Calculated properties

vdW-DF gives BaPbZr2O6 (Pmm2, orthorhombic) an average volume per atom of 16 Å³ per atom.
revPBE gives CdTe (-2.4% uniaxial strain along [110]) an electron effective mass m* of 0.07 m_e. As measured, unstrained CdTe (F-43m) has an electron mass of 0.11 m_e (298 K).
DFT (PBEsol) predicts that Sr2ZrCrO6 (P4/mmm, tetragonal) has a calculated energy band gap of 0.0 eV.
PET-MAD-S 1.6 (machine-learned potential) gives Ga3AsSb2 (Cc, monoclinic) (P1 order) an average volume per atom of 27 Å³ per atom.
DFT (PBEsol) gives CaZnPt3O8 (R3m, rhombohedral) (remark: doubtful: it includes the strain energy of another functional's geometry) an E_form of -1.2 eV per atom.
DFT (r2SCAN) predicts that hexagonal close-packed Al has an average volume per atom of 16 Å³ per atom. Experimentally, Al (Fm-3m) has a volume of 16.60 Å³/atom (diffraction).
DFT (r2SCAN) predicts that TiVP2 (Imm2, orthorhombic) (+2.4% biaxial strain in the (010) plane) has a mean density of states in a window of roughly ±0.2 eV centred on E_F of 0.519 states/eV per atom, an average electron speed at the Fermi level of 2.162 10⁵ m/s, a degree of spin polarisation around E_F of -29.73 %, a max. atomic spin moment m_s of 0.664 μB, an energy relative to the unstrained structure of 12.37 meV/atom and an average in-plane stress (tensile positive) of 5.654 GPa.
DFT (PBE) gives cubic InN (remark: without LO-TO splitting) an ω_max(Γ) of 436 cm^-1. When InN (F-43m) is measured, the highest zone-centre phonon is 457 cm⁻¹ (film, Raman scattering).
DFT (r2SCAN) predicts that WHf3Se5Te3 (P3m1, trigonal) (on the lattice of WMo3Se5Te3) has a mean density of states in a window of roughly ±0.4 eV centred on E_F of 0.375 states/eV per atom.
SevenNet-0 (machine-learned potential) predicts that cubic perovskite CsSnI3 has an average volume per atom of 50 Å³ per atom. When CsSnI3 (Pnma) is measured, the volume is 43.59 Å³/atom (300 K, diffraction).
CHGNet 0.3.0 (machine-learned potential) predicts that W3MoO12 (Pmmm, orthorhombic) has a min. optical phonon freq. at Γ (imag. as negative) of -200.9 cm^-1.
DFT (r2SCAN) gives vacancy-ordered double perovskite Cs2SnCl6 (at 1 GPa) an average volume per atom of 30 Å³ per atom. In experiments on Cs2SnCl6 (Fm-3m) at ambient pressure, the volume is 30.78 Å³/atom (diffraction).
DFT (PBE) gives a sheet of WMoO6 (+2% uniaxial strain in its plane, at right angles to a shortest lattice vector) (remark: doubtful) an E_vac − E_VBM of 8.9 eV.
DFT (r2SCAN) predicts that WMoSe6 (P4/mmm, tetragonal) (remark: doubtful) has a mean density of states in a window of roughly ±0.2 eV centred on E_F of 0.676 states/eV per atom.
DFT (PBE) gives RuIr (P-6m2, hexagonal) (-2.4% biaxial strain in the (0001) plane) (remark: doubtful) an energy relative to the unstrained structure of 36.06 meV/atom.
PET-OMat-S (machine-learned potential) predicts that ScBi2FeO6 (R3, rhombohedral) (remark: not the ground state) has a bulk elastic modulus of 103 GPa.